DFT results

Q: What does AM05 give for AgF2Li in Cm (-2.4% axial strain along [100] at fixed cross-section)?
A: The calculated band gap is 0.91 eV.

Task: estimate the GLLB-SC result for anatase-type O2Sn.
Answer: calculated band gap 3.86 eV
When O2Sn (phase not stated) is measured, the band gap is 3.5 eV (before swift heavy ion irradiation).

Q: What does DFT-PBEsol give for N2O3Ti3 in Cmc2_1 (+1.6% (001) biaxial strain)?
A: The calculated band gap is 1.68 eV.

Q: What does WC give for HgS3Se2Zn4 in Cm?
A: The calculated band gap is 0.20 eV.

Task: estimate the HSE06@PBE result for ordered Ge0.5Si0.5O2 in Cmmm.
Answer: calculated band gap 4.63 eV

Task: estimate the HSE06@PBE result for B1 CsI (+3% biaxial strain parallel to (111), zero out-of-plane strain).
Answer: calculated band gap 4.79 eV
As measured, unstrained CsI (Pm-3m) has a band gap of 6.14 eV (9 K, three-photon spectroscopy).

Task: estimate the DFT (LDA) result for a free-standing 2D crystal of GaSbSe2Te (ε_biax = +4.5% in plane) (remark: doubtful: the gap is so narrow that the bands may be crossed or inverted).
Answer: calculated band gap 0.14 eV

Task: estimate the PBEsol+D3 result for Ga8P3NAs4 in R3m.
Answer: calculated band gap 0.00 eV

Task: estimate the HSEsol result for Bi2FeO6Sc in R3 (uniaxial strain ∥ [0001]: +0.75%) (remark: not the ground state).
Answer: calculated band gap 3.43 eV

Q: What does GW (G0W0@PBEsol) give for ordered W0.5Mo0.5Se2 in P-6m2 (+0.75% (0001) biaxial strain)?
A: The calculated band gap is 1.14 eV.
Experimentally, W0.5Mo0.5Se2 (monolayer, P63/mmc) has an optical gap of 1.65 eV (monolayer, 12 K, photoluminescence).

Q: What does PBEsol+D3 give for ordered SnS1.5Se0.5 in P2_1/m?
A: The calculated band gap is 0.72 eV.

Task: estimate the DFT (r2SCAN) result for B20 NiSi (uniaxial strain ∥ [111]: -4.5%).
Answer: calculated band gap 0.00 eV
In the lab, unstrained NiSi (Pnma) shows a band gap of 0 eV (a metal, no gap).

Task: estimate the DFT-PBEsol result for MoNbRu2 in P4/mmm.
Answer: calculated band gap 0.00 eV

Task: estimate the HSE06@PBE result for Al2O5Si in Pnnm (+4.5% axial strain along [001] at fixed cross-section).
Answer: calculated band gap 6.41 eV
Experiment gives unstrained Al2O5Si (andalusite, Pnnm) a band gap of 9.2 eV (300 K, normal-incidence specular reflectance).

Q: What does HSE06@PBE give for Cd3Mg3S5Se in P3m1 (+6.75% [1-100]/[11-20] shear strain)?
A: The calculated band gap is 2.39 eV.

Q: What does GW (G0W0@PBE) give for ordered In0.5Al0.5N in P3m1?
A: The calculated band gap is 1.71 eV.
Experiment gives In0.5Al0.5N (alloy, wurtzite, P63mc) an optical gap of 2.56 eV (film, sputtered on sapphire, degenerate n-type 10^20-10^21 cm-3, Burstein-Moss shifted).

Task: estimate the HSE06@PBE result for BaPbSn2O6 in Amm2 (+1.6% biaxial strain in the (001) plane, other dimensions held).
Answer: calculated band gap 1.85 eV

Task: estimate the DFT-PBEsol result for C8Hf2Ta3V3 in Pm (+3% biaxial strain parallel to (100), zero out-of-plane strain).
Answer: calculated band gap 0.00 eV

Task: estimate the PW91 result for InAl3C3 in P-6m2 (-0.5% uniaxial strain along [0001]).
Answer: calculated band gap 0.00 eV

Task: estimate the HSE06@PBE result for CdI2-type Se2Sn (+1.5% [1-100]/[11-20] shear strain).
Answer: calculated band gap 0.85 eV
In experiments on unstrained Se2Sn (1T layered hexagonal (trigonal), P-3m1), the band gap is 1.0 eV (optical absorption).

Task: estimate the PBEsol+D3(BJ) result for LaNaO6Sn2 in Fm-3m.
Answer: calculated band gap 1.23 eV

Task: estimate the DFT-PBE result for AlO4Ta in Cmmm (under 15 GPa pressure).
Answer: calculated band gap 1.80 eV

Q: What does DFT (LDA) give for BaFH in F-43m (lattice fixed to that of SrHF)?
A: The calculated band gap is 3.21 eV.

Task: estimate the DFT-PBE result for Hf2Sb in P4/nmm.
Answer: calculated band gap 0.00 eV

Task: estimate the MS2 result for WMo3Se8 in Pmm2 (remark: doubtful: the k-points may have missed a band edge, or a crossing of bands).
Answer: calculated band gap 0.86 eV

Task: estimate the HSE06@PBE result for CaO6PbSn2 in I-42m.
Answer: calculated band gap 2.86 eV

Task: estimate the GW (G0W0@PBE) result for CsCl-type IK.
Answer: calculated band gap 5.09 eV
When IK (rocksalt, Fm-3m) is measured, the band gap is 6.0 eV.

Q: What does GW (G0W0@PBEsol) give for AlAs2Ga3P2 in P-4m2?
A: The calculated band gap is 1.80 eV.

Q: What does DFT-PBE give for ordered Hf0.2Zr0.8Se2 in R-3m?
A: The calculated band gap is 0.00 eV.

Q: What does HSE06@PBE give for BiCa4OSb in I4mm?
A: The calculated band gap is 1.67 eV.

Task: estimate the PW91 result for ordered W0.5Mo0.5O3 in Fm-3m (+3% (001) biaxial strain).
Answer: calculated band gap 0.00 eV

Q: What does HSE06@PBE give for ordered In0.5Al0.5P in P3m1?
A: The calculated band gap is 2.16 eV.
Measurements on In0.5Al0.5P (zincblende random alloy, F-43m) find a smallest direct gap of 2.6 eV (film, low-temperature optical absorption).